Computed values

[r2SCAN+rVV10] monoclinic Sb1 Te2 Tl1 [No. 12]: V/N = 33.2 Å^3/atom [observed: Sb1 Te2 Tl1 (R-3m): volume 32.93 Å³/atom (diffraction)]
[r²SCAN] orthorhombic As5 Ni3 Si1 [No. 31]: V/N = 15.9 Å^3/atom
[r2SCAN+U] triclinic Cr1 Mg1 O7 P2 [No. 2]: V/N = 11.6 Å^3/atom
[HSE06+D3] cubic Al2 Te4 Zn1 [No. 227]: V/N = 26.1 Å^3/atom
[GGA-PBE] body-centered cubic Se: V/N = 20.3 Å^3/atom [observed: Se (P21/c): volume 30.28 Å³/atom (diffraction)]
[r²SCAN] cubic double perovskite Pb2MgWO6: V/N = 12.7 Å^3/atom [observed: Pb2MgWO6 (Pnma): volume 12.88 Å³/atom (diffraction)]
[r2SCAN+rVV10] trigonal Br2 Fe1 Y2 [No. 164]: V/N = 26.8 Å^3/atom
[r²SCAN] monoclinic Cr5 Rb1 S8 [No. 12]: V/N = 19.0 Å^3/atom [observed: volume 18.40 Å³/atom (diffraction)]
[r2SCAN+rVV10] monoclinic Au3 Te4 Tl4 [No. 10]: V/N = 30.5 Å^3/atom
[r2SCAN+U] Fe5F14 [C2]: V/N = 14.5 Å^3/atom
[r²SCAN] rhombohedral Cd3 Cu1 Rb1 S4 [No. 160]: V/N = 24.4 Å^3/atom
[GGA-PBEsol] BiF3 [Ama2]: V/N = 13.7 Å^3/atom [observed: BiF3 (Fm-3m): volume 12.10 Å³/atom (295 K, diffraction)]
[r²SCAN] rhombohedral C2 N5 Ti4 V3 [No. 166]: V/N = 9.2 Å^3/atom
[r2SCAN+rVV10] hexagonal Te1 Zn1 [No. 181]: V/N = 25.5 Å^3/atom [observed: Te1 Zn1 (F-43m): volume 28.08 Å³/atom (diffraction)]
[r²SCAN] LiNi2N [P4/mbm]: V/N = 12.5 Å^3/atom
[r2SCAN+U] triclinic Cl5 Co1 F1 Te1 [No. 1]: V/N = 26.2 Å^3/atom
[r2SCAN+rVV10] tetragonal Br1 Cu2 I1 [No. 122]: V/N = 24.4 Å^3/atom
[HSE] triclinic Ag5 Cl7 [No. 2], nonmagnetic calculation: V/N = 24.8 Å^3/atom
[r²SCAN] orthorhombic Ru1 Si3 Th2 [No. 44]: V/N = 20.6 Å^3/atom
[r2SCANh] kesterite-type Ag2ZnGeS4: V/N = 21.5 Å^3/atom
[r2SCAN+rVV10] Si2B11O10S7 [P-1]: V/N = 13.1 Å^3/atom
[r²SCAN] CaOsSn4 [I4/mcm]: V/N = 24.2 Å^3/atom
[r2SCAN+rVV10] rhombohedral Cd2 K1 Mn2 P3 [No. 166]: V/N = 22.0 Å^3/atom
[r²SCAN] tetragonal Eu1 Na1 O4 Ti1 [No. 129]: V/N = 12.7 Å^3/atom
[r²SCAN] TlBa2CoO5 [P4/mmm]: V/N = 15.3 Å^3/atom
[r²SCAN] rhombohedral Co1 Fe2 Pd1 [No. 166]: V/N = 12.7 Å^3/atom
[r2SCAN+rVV10] orthorhombic Cu1 Hf1 S3 Tl1 [No. 63]: V/N = 20.9 Å^3/atom
[r²SCAN] trigonal F6 Li1 V2 [No. 163]: V/N = 10.8 Å^3/atom
[r²SCAN] Hf2NiPt [P21/m], no spin: V/N = 17.4 Å^3/atom
[vdW-DF3-opt2] Janus PtSeS [No. 156]: V/N = 19.0 Å^3/atom
[r2SCAN+rVV10] monoclinic Gd1 I5 Na2 [No. 12]: V/N = 38.7 Å^3/atom
[GGA-PBE] PbSeO3 [P21/m]: V/N = 16.9 Å^3/atom [observed: volume 16.00 Å³/atom (diffraction)]